Within PET-MAD-S 1.6 (machine-learned potential), ordered Ga0.5In0.5N (No. 8) is found to have a mean atomic volume of 13 Å³ per atom.

Within MACE-MPA-0 (machine-learned potential), Ti3NbN4 (No. 123) is found to have a mean atomic volume of 10 Å³ per atom.

In4Se3S (P3m1) was studied in rev-vdW-DF2, where its mean atomic volume equals 29 Å³ per atom.

Bi2CoNiO6 (No. 99) (under uniaxial strain of -1% in the [001] direction) was studied in rev-vdW-DF2, where its mean atomic volume equals 12 Å³ per atom.

Within DFT-PBE, beta-Si3N4 (+1% (10-10) biaxial strain) is found to have a mean atomic volume of 11 Å³ per atom. When unstrained Si3N4 (P63/m) is measured, the volume is 10.40 Å³/atom (295 K, diffraction).

In6N2As3Sb (No. 156) was studied in LAK, where its mean atomic volume equals 26 Å³ per atom.

Within PBE+D4, ordered InP0.8As0.2 (No. 44) (under uniaxial strain of +1.5% in the [010] direction) is found to have a mean atomic volume of 27 Å³ per atom.

AlGa2P3 (No. 119) (+3% (001) biaxial strain) was studied in SevenNet-l3i5 (machine-learned potential), where its mean atomic volume equals 21 Å³ per atom.